How well do first-principles methods describe Mg4Zn7 (C2/m)?

### Volume
| source | value | notes |
|---|---|---|
| DFT (r2SCAN) | 16.26 Å³/atom | calculated |
| lab | 17.24 Å³/atom | diffraction |

### Density
| source | value | notes |
|---|---|---|
| DFT (r2SCAN) | 5.15 g/cm³ | calculated |
| lab | 4.8 g/cm³ | directly measured density |